First-principles data

[r2SCAN+rVV10] BeGe2P2 [P-3m1]: volume = 18.5 A^3/atom
[DFT (r2SCAN)] Fe-Sn compound Fe3Sn [Pmmn]: magnetization M = 2.01 μB/atom [experiment: Fe3Sn (P63/mmc): net moment = 1.7 μB/atom (at 2 K, by SQUID magnetometry, on a single crystal)]
[DFT (r2SCAN)] monoclinic YBO3: ΔE_f = -3.38 eV/atom
[hybrid DFT (HSE06)] double perovskite LiNd2OsO6 (remark: 4f levels left out): theoretical E_g^dir = 2.42 eV
[DFT (r2SCAN)] KMnP (potassium manganese phosphide) [P6_3/mmc]: bulk modulus B = 36 GPa
[DFT (r2SCAN)] SrCoSb2S5 [P2_1/c]: volume = 25.9 A^3/atom
[r2SCAN+U] ZrTiVO6 [Pmn21] (remark: the magnetic order is undecided): magnetization M = 0.11 μB/atom
[DFT (r2SCAN)] InWO3 (indium tungsten oxide) [C2/c]: ρ_calc = 8.44 g/cc, signed distance to the hull of all other phases (positive above) = 53 meV per atom, E_coh = 5.61 eV/atom
[DFT (r2SCAN)] CaGaSb2 (calcium gallium antimonide) [P2_1/m]: ρ_calc = 5.43 g/cc, signed distance to the hull of all other phases (positive above) = 152 meV per atom, E_coh = 3.02 eV/atom, total DOS at the Fermi energy = 0.34 per eV per atom
[G0W0@HSE06 with spin-orbit coupling] HgSe (mercury selenide) [Pnma]: signed inversion gap at the G0W0 level (negative when bands are inverted) = 2.54 eV, G0W0 class margin = 2.54 eV
[DFT (r2SCAN)] KTlHfTiTe4 [P2/m]: shear modulus of elasticity = 20 GPa, elastic modulus = 51 GPa
[DFT (r2SCAN)] ordered Hf0.125Ti0.875 [Im-3m]: volume = 18.3 A^3/atom
[r2SCAN+rVV10] BiNbSe4 (bismuth niobium selenide) [P2_1/c]: magnetization M = 0.00 μB/atom
[DFT (r2SCAN)] SrNi2Si (strontium nickel silicide) [Pmmn]: ΔE_f = -0.51 eV/atom
[DFT (r2SCAN)] Na3FeSc2Ir2O9 [P-6m2] (remark: the magnetic order is undecided): magnetization M = 0.10 μB/atom
[DFT (r2SCAN)] Ni5P4 (nickel phosphide) [P3m1], (10-12)-oriented surface, nonmagnetic calculation (remark: perhaps lowered by a distortion): surface energy = 0.82 J/m2
[DFT (r2SCAN)] Ca2HfH8 (calcium hafnium hydride) [P-3m1]: magnetization M = 0.00 μB/atom
[PBEsol+DMFT at 600 K, paramagnetic] Li4MoO4 [Cmcm], double counting: following, bands: pbesol, kelvin: 600: paramagnetic bandgap E_g calculated with DMFT = 1.0 eV, DMFT long-time local moment along one axis in the paramagnetic state, maximum over sites = 1.72 μB, maximum instantaneous local moment along a single axis (DMFT) = 2.10 μB
[DFT (r2SCAN)] Hf7SiO16 [P1]: volume = 11.2 A^3/atom
[r2SCAN+U] CoScZrO5 (cobalt scandium zirconium oxide) [P-1]: ΔE_f = -2.99 eV/atom
[hybrid DFT (HSE06)] BiUO4 (bismuth uranium oxide) [R-3m]: maximum magnetic moment on an individual atom = 0.86 μB, J_s = 0.00 T, magnetic energy difference ΔE = E_other − E_FM (lowest-energy other order) = -3 meV per magnetic atom
[DFT (r2SCAN)] Sc2O3 (scandium oxide) [Pmma]: volume = 12.0 A^3/atom [experiment: Sc2O3 (Ia-3): volume = 11.89 Å³/atom (296 K, diffraction)]
[r2SCAN+rVV10] Ti2V3P5 [Pmma]: maximum magnetic moment on an individual atom = 1.25 μB, J_s = 0.00 T, magnitude of the spin polarisation of the Fermi-level density of states = 0.00 %
[DFT (r2SCAN)] Li2AcV2O6 (lithium actinium vanadium oxide) [P4/mmm]: shear modulus of elasticity = 98 GPa, elastic modulus = 249 GPa